Calculated properties

According to WC, orthorhombic Ca4O8SiTi (Cmmm) (remark: doubtful: it includes the strain energy of another functional's geometry) has an enthalpy of formation of -3.09 eV/atom.
In experiments on C10H8N6 (P21/c), the volume is 10.30 Å³/atom (288 K, diffraction). According to r2SCAN+D3(BJ), monoclinic C10H8N6 (P21/c) has a V/N of 9.7 Å³ per atom.